Simulation summary

alpha-Li2IrO3 [C2/m] / LAK / theoretical VBM–CBM gap 0.33 eV; vs measured: band gap 0.34 eV (optical conductivity onset)
orthorhombic GdScO3 (gadolinium scandium oxide) [Pnma, orthorhombic], with r2SCAN cell and atomic positions / r²SCANh / theoretical VBM–CBM gap 5.83 eV
monoclinic CdSiO3 (cadmium metasilicate) [P2_1/c, monoclinic] / HSE06+D3 / theoretical VBM–CBM gap 4.53 eV; vs measured: band gap 5.1 eV (powder, 10 K, synchrotron UV-VUV luminescence excitation edge)
rock-salt strontium monotelluride / HSE06+D3 / theoretical VBM–CBM gap 2.31 eV; vs measured: smallest direct gap 3.6 eV (optical spectroscopy)
Al2SiO4(OH)2 [Pnma] / DFT-r2SCAN / theoretical VBM–CBM gap 6.34 eV
3R-zirconium(II) chloride / B3LYP (remark: it relaxed far from the starting structure) / theoretical VBM–CBM gap 1.98 eV
Ag7AsS6 [P213], on the r2SCAN structure / DFT-HSE06 / theoretical VBM–CBM gap 1.50 eV
TeI4 [I41/amd], on the r2SCAN+rVV10 structure / B3LYP (remark: it relaxed far from the starting structure) / theoretical VBM–CBM gap 2.61 eV
BaV2O5(SeO3) [Pnma], on the r2SCAN structure / HISS / theoretical VBM–CBM gap 3.88 eV; vs measured: band gap 2.13 eV (powder, UV-vis diffuse reflectance)
tetragonal TmPO4 (thulium orthophosphate) [I4_1/amd, tetragonal] / PBE0 (remark: 4f levels left out) / theoretical VBM–CBM gap 8.88 eV
chalcopyrite lithium gallium ditelluride / PBE0 / theoretical VBM–CBM gap 3.17 eV; vs measured: band gap 2.41 eV
Zn2MoO4(TeO3) [P21] / r²SCAN+rVV10 / theoretical VBM–CBM gap 3.72 eV
TlTaS3 [Pnma], on the r2SCAN structure / QSGW / theoretical VBM–CBM gap 1.48 eV; vs measured: band gap 0.78 eV (chain structure of edge-sharing double octahedra, powder, optical measurement)
wurtzite magnesium telluride, based on the r²SCAN-rVV10 crystal structure / QSGW with the vertex / theoretical VBM–CBM gap 4.13 eV; vs measured: band gap 3.49 eV (β, wurtzite, direct)
C-type dysprosium(III) oxide / r²SCANh (remark: 4f levels left out) / theoretical VBM–CBM gap 5.31 eV; vs measured: band gap 4.8 eV
alpha-beryllium sulphate / HSE06+D3 / theoretical VBM–CBM gap 9.29 eV
antifluorite disodium selenide, based on the r²SCAN-rVV10 crystal structure / an optimally tuned hybrid with spin-orbit coupling / theoretical VBM–CBM gap 4.36 eV
cubic Cr23C6 [Fm-3m, cubic] / DFT (LDA) / theoretical VBM–CBM gap 0.00 eV; vs measured: band gap 0 eV (metallic, no gap)
orthorhombic Cs2MgGe3Se8 [P2_12_12_1, orthorhombic], based on the r²SCAN-rVV10 crystal structure / mBJ / theoretical VBM–CBM gap 2.36 eV; vs measured: band gap 2.04 eV (orthorhombic)
β-digallium triselenide [Cc, monoclinic], with r2SCAN cell and atomic positions / GLLB-SC / theoretical VBM–CBM gap 2.25 eV; vs measured: band gap 1.96 eV (β, 300 K, indirect, electroabsorption)
NaOsO3 [Pnma] / r²SCAN+D4 / theoretical VBM–CBM gap 0.59 eV; vs measured: band gap 0.1 eV (extrapolated to 0 K, by optical conductivity)
Sm2O3 [C2/m] / HSEsol (remark: 4f levels left out) / theoretical VBM–CBM gap 5.24 eV; vs measured: Sm2O3 (B-form, C2/m): optical gap 5.04 eV (film, 298 K, UV absorption edge)
NaB3O5 [P21/c] / MS2 / theoretical VBM–CBM gap 5.70 eV
trigonal CaMg2Bi2 [P-3m1, trigonal], based on the r²SCAN-rVV10 crystal structure / G0W0 from r²SCAN, plus r²SCAN's shift by spin-orbit coupling / theoretical VBM–CBM gap 0.94 eV
orthorhombic Cs2CuNbSe4 [Fddd, orthorhombic], based on the r²SCAN-rVV10 crystal structure / DFT-HSE06 / theoretical VBM–CBM gap 2.54 eV
tetragonal CsPb2Br5 [I4/mcm] / B3LYP / theoretical VBM–CBM gap 4.26 eV; vs measured: optical gap 3.4 eV (tetragonal layered, single crystal, UV-vis absorption)
rock-salt CsH [Fm-3m] / revPBE+D3 / theoretical VBM–CBM gap 2.57 eV; vs measured: band gap 4.4 eV (at zero pressure)
Ag3CuS2 [I41/amd] / r²SCANh / theoretical VBM–CBM gap 1.04 eV; vs measured: band gap 1.05 eV (tetragonal, 298 K, direct, approximate value)
trigonal Ca(OH)2 (hydrated lime) [P-3m1, trigonal] / DFT-PBEsol / theoretical VBM–CBM gap 4.19 eV
γ-cuprous chloride, with r2SCAN cell and atomic positions / B3LYP / theoretical VBM–CBM gap 2.71 eV; vs measured: band gap 3.4 eV (4 K)
Bi4GeTe7 [P-3m1] / LAK / theoretical VBM–CBM gap 1.01 eV; vs measured: band gap 0.21 eV (powder, temperature dependence of resistivity in the intrinsic region)
orthorhombic palladium diselenide / rVV10 / theoretical VBM–CBM gap 0.00 eV; vs measured: band gap 0.4 eV (distorted pyrite-type orthorhombic)